{"formula": "scheelite LuVO4", "case": "biaxial ε∥ = -3.6%, (110) plane", "xc": "revTPSS", "calculated smallest direct gap [eV]": 2.439, "lab value": "unstrained LuVO4 (I41/amd): band gap = 3.76 eV (optical absorption)"}
{"formula": "PbSnSSe", "sg": "Pmm2, orthorhombic", "xc": "CAM-B3LYP", "calculated band-gap energy [eV]": 3.05}
{"formula": "Pb2SnZnSe4", "sg": "Pm", "xc": "B1WC", "calculated smallest direct gap [eV]": 1.252}
{"formula": "ordered Sn0.5Ge0.5Se", "sg": "R-3m, rhombohedral", "case": "uniaxial strain ε = +1% along [11-20]", "xc": "r2SCAN", "average volume per atom [A^3/atom]": 24.7}
{"formula": "C10H2F4O2S", "sg": "P-1, triclinic", "case": "under 1 GPa", "xc": "GW (G₀W₀@r2SCAN)", "calculated smallest direct gap [eV]": 5.630}
{"formula": "tetrataenite (FeNi)", "xc": "r2SCAN", "N(E) within ~0.2 eV of EF [states/eV per atom]": 0.571, "average Fermi velocity [10⁵ m/s]": 5.243, "spin polarisation in the vicinity of the Fermi level [%]": -50.91, "highest spin moment of any atom [Bohr magnetons]": 2.841, "lab value": "Fe0.5Ni0.5 (alloy, Fm-3m): ordered moment = 2.54 μB (single crystal, for Fe, 300 K, disordered, neutron scattering)"}
{"formula": "Rb3PoF", "sg": "Pm-3m, cubic", "xc": "PET-MAD-S 1.6 (machine-learned potential)", "ΔEf [eV/atom]": -1.85}
{"formula": "ordered Rb0.5K0.5ScS2", "sg": "P-6m2, hexagonal", "xc": "PET-MAD-S 1.6+D3(BJ) (machine-learned potential)", "remark": "without LO-TO splitting", "highest Γ-point phonon frequency [cm^-1]": 380}